{"formula": "Mo₃VSe₄Te₄", "sg": "#6", "case": "-1.5% strain applied along the [010] axis", "xc": "rev-vdW-DF2", "calculated VBM–CBM gap [eV]": 0.00}
{"formula": "AgHgCdSiS₄", "sg": "#82", "xc": "MACE-MPA-0 (machine-learned potential)", "remark": "doubtful: it relaxed to a cell whose proportions differ from the given one's by over 8%", "lowest ω_opt(Γ) (< 0 if imaginary) [cm^-1]": 27.06}
{"formula": "C₆H₁₀Cl₄N₄Pt", "sg": "#2", "case": "P = 1.5 GPa", "xc": "M05", "calculated lowest direct bandgap [eV]": 5.346}
{"formula": "CsRbMgI₄", "sg": "#65", "xc": "PET-MAD-S 1.6 (machine-learned potential)", "E_f [eV per atom]": -1.67}
{"formula": "WRu₂Zn", "sg": "#123", "xc": "HSE12", "volume [A^3/atom]": 14.1}
{"formula": "InGa₂AlAs₄", "sg": "#82", "xc": "SCAN", "E_f [eV per atom]": -0.42}
{"formula": "manganese carbonate", "sg": "#13", "case": "all spins aligned parallel", "xc": "SCAN0", "maximum local spin moment [μ_B]": 4.632, "experiment": "MnCO3 (calcite, R-3c): ordered moment 5 μB (for Mn)"}
{"formula": "SrPd₃Cu₂", "sg": "#191", "case": "at the lattice parameters of SrPd₃Au₂", "xc": "DFT-r2SCAN", "mean nearest-neighbour distance [Å]": 2.822, "average distance from the Cu site to its 6 nearest neighbors [Å]": 2.749}
{"formula": "CdI₃", "sg": "#5", "case": "biaxially strained by +2.4% in the (100) plane", "xc": "DFT-PBEsol", "reciprocal of the direction-averaged inverse hole effective mass [m₀]": 1.401, "median optical excitation energy [eV]": 4.619, "strain energy Es [meV per atom]": 1.409, "average in-plane normal stress (+ tensile, − compressive) [GPa]": 0.239}
{"formula": "Ca2Cd3Cu2", "sg": "C2/m", "case": "-1.6% biaxial strain in the (001) plane", "xc": "DFT-r2SCAN", "length of lattice vector a [Å]": 10.09, "b-axis length [Å]": 4.289, "unit cell dimension c [Å]": 7.560, "theoretical density [g cm⁻³]": 6.040, "mean nearest-neighbour distance [Å]": 2.767, "shortest Cd–X distance (X in the first shell) [Å]": 2.677}
{"formula": "CrPb", "sg": "#4", "xc": "DFT-PBEsol", "magnetic moment [μ_B/atom]": 0.00}
{"formula": "MgSn₄Te₅", "sg": "#87", "xc": "SOGGA", "elastic stiffness constant C44 [GPa]": 14.35, "Hill-averaged Poisson ratio": 0.269, "longitudinal wave speed cL in a polycrystal [km s⁻¹]": 3.659, "transverse wave speed cT in a polycrystalline solid [km s⁻¹]": 2.057, "Debye temperature from elastic wave velocities [K]": 220.2}
{"formula": "antiperovskite Sc₃InN", "case": "biaxially strained by +1.2% in the (111) plane", "xc": "r2SCAN-L", "volume [A^3/atom]": 18.0, "experiment": "unstrained Sc3InN (Pm-3m): volume 17.60 Å³/atom (diffraction)"}
{"formula": "Zr2Ta2C3", "sg": "C2/m", "case": "+4.5% shear strain between [001] and [010]", "xc": "DFT-r2SCAN", "mean nearest-neighbour distance [Å]": 2.191, "shortest Ta–X distance (X in the first shell) [Å]": 2.145, "maximum distance from Ta to its first-shell neighbors [Å]": 2.204}
{"formula": "Fe4Cd3Ge", "sg": "P4/mmm", "xc": "DFT-PBEsol", "N(E) within ~0.2 eV of EF [states/eV per atom]": 0.912, "spin polarization ratio near the Fermi energy [%]": -59.34, "arithmetic mean of the Voigt and Reuss shear moduli [GPa]": 53.81, "Young's modulus E in the Hill approximation [GPa]": 141.6, "elastic stiffness constant C11 [GPa]": 212.1, "elastic stiffness constant C12 [GPa]": 77.83}
{"formula": "lithium thioantimonite", "sg": "#148", "case": "biaxially strained by -2% in the (0001) plane", "xc": "DFT-HSE06", "calculated lowest direct bandgap [eV]": 3.165}